Computed values

- BN (P-6m2), +3% biaxial strain parallel to (0001): vdW-DF volume 10.2 Å³/atom; vs expt.: unstrained BN (F-43m): volume = 5.91 Å³/atom (diffraction)
- hexagonal MnCoGe (P63/mmc): SevenNet-l3i5 (machine-learned potential) volume 12.3 Å³/atom
- Si5C3 (Pm), +2% axial strain in the [100] direction: PET-MAD-S 1.6 (machine-learned potential) volume 12.7 Å³/atom
- Ti2AlO4 (Fd-3m): GFN1-xTB (tight binding) volume 9.4 Å³/atom
- Al8N5P3 (P3m1): DFT (PBE) volume 13.9 Å³/atom
- Ti2SiGe (Pmma): DFT-LDA volume 16.5 Å³/atom
- Zr4HfO10 (R-3m), +1% biaxial strain parallel to (0001): DFT (PBEsol) volume 10.9 Å³/atom
- In7AlAs8 (Pmm2): r2SCAN meta-GGA volume 27.7 Å³/atom